Computed values

- cubic ordered Ga0.5In0.5Sb (F-43m): PBEsol relative energy vs. P-4m2 ordering 6.153 meV/atom
- Ga2AsSb (P3m1), +3% biaxial strain in the (0001) plane, other dimensions held: rSCAN calculated energy band gap 0.00 eV [expt.: unstrained GaAs0.5Sb0.5 (alloy, F-43m): band gap 0.81 eV]
- PdCo2P2O8 (P21/c): PBE+U calculated E_CBM − E_VBM over the mesh k-points only (may exceed the true E_g, taken as 0 if below 0.1 eV) 0.77 eV
- tetragonal TlH2F (P4/mmm): PBE N(E) within ~0.2 eV of E_F 0.097 states/eV per atom
- monoclinic BaCaMg4P4 (P2/m): PBEsol volume 23.0 A^3/atom
- monoclinic AgInBr2I2 (P2/m): PBE+D3(BJ) average electron effective mass 0.73 m₀
- cubic MgAl2 (Fd-3m), under biaxial strain of -0.75% in the (001) plane: MEAM (force field) (remark: without LO-TO splitting) maximum zone-center phonon frequency (no LO-TO splitting) 418 1/cm
- orthorhombic ordered Ge0.375Si0.625 (Amm2), under biaxial strain of +3% in the (001) plane: Tersoff (force field) (remark: without LO-TO splitting) maximum zone-center phonon frequency (no LO-TO splitting) 481 1/cm
- orthorhombic iron platinum (FePt) (Imm2), +1.8% shear deformation between [100] and [010]: PBEsol net spin moment 1.58 μB per atom [expt.: unstrained FePt (P4/mmm): saturation moment per atom 1.7 μB (magnetization)]
- hexagonal Ti3Bi (P6_3/mmc), under biaxial strain of -1% in the (0001) plane: AM05 N(E) within ~0.2 eV of E_F 1.582 states/eV per atom
- tetragonal YRh2Si2 (I4/mmm): PBEsol volume 16.0 A^3/atom
- orthorhombic TaW3 (Ama2), +1.5% [001] uniaxial strain: PBE N(E) within ~0.2 eV of E_F 0.647 states/eV per atom, strain energy E_s 2.414 meV/atom, uniaxial normal stress (compression negative) 3.257 GPa
- cubic Ba2TiSnO6 (Fm-3m), under biaxial strain of -2.4% in the (001) plane: PET-OMat-S (machine-learned potential) (remark: without LO-TO splitting) maximum zone-center phonon frequency (no LO-TO splitting) 758 1/cm
- trigonal GaTaCGe (P3m1): PBEsol N(E) within ~0.2 eV of E_F 0.422 states/eV per atom
- monoclinic Al2CuSn (C2/m), under an applied pressure of 0.5 GPa: TPSS volume 17.8 A^3/atom
- InGaAsSb (R3m), at 6 GPa: PBE volume 26.9 A^3/atom